Computed values

Task: estimate the r²SCAN+rVV10 result for Cs3Tb2US6 (space group C2/m).
Answer: volume per atom 29 Å³/atom

Q: What does DFT-r2SCAN give for FePt6Cu2 (space group P42/mnm)?
A: The volume per atom is 14 Å³/atom.

Task: estimate the r²SCAN+rVV10 result for C26H22N4O6 (space group P-1).
Answer: volume per atom 9 Å³/atom

Task: estimate the r²SCAN+rVV10 result for Sr2(C2HO4)2(C2O4)·2H2O (space group P2_1/c).
Answer: volume per atom 11 Å³/atom
In the lab, it shows a volume of 10.95 Å³/atom (diffraction).

Q: What does DFT-r2SCAN give for Nb3B2 (space group P4/mbm)?
A: The volume per atom is 13 Å³/atom.

Task: estimate the DFT-r2SCAN result for Y2MnIr3P4 (space group P-4m2).
Answer: volume per atom 16 Å³/atom

Q: What does DFT-r2SCAN give for LaRu2AlC (space group Cmcm)?
A: The volume per atom is 17 Å³/atom.

Q: What does DFT-r2SCAN give for Li2ZnPdF8 (space group Cmmm)?
A: The volume per atom is 11 Å³/atom.

Task: estimate the r²SCAN+rVV10 result for K2MgBr6 (space group C2/m).
Answer: volume per atom 31 Å³/atom

Q: What does DFT-r2SCAN give for SrY2Ga6 (space group P6/mmm)?
A: The volume per atom is 22 Å³/atom.

Q: What does r²SCAN+rVV10 give for Ca3YTe4 (space group Cmmm)?
A: The volume per atom is 31 Å³/atom.

Q: What does r²SCAN+rVV10 give for BaAg2ScSe4 (space group I222)?
A: The volume per atom is 26 Å³/atom.

Task: estimate the DFT-r2SCAN result for Ho3Pt (space group Pnma).
Answer: volume per atom 27 Å³/atom

Q: What does DFT-r2SCAN give for MgPdCuAg (space group F-43m)?
A: The volume per atom is 15 Å³/atom.

Task: estimate the DFT-r2SCAN result for CePdGa3 (space group Cmcm).
Answer: volume per atom 19 Å³/atom

Task: estimate the DFT-r2SCAN result for La3NiPt2Zn3 (space group P-62m).
Answer: volume per atom 21 Å³/atom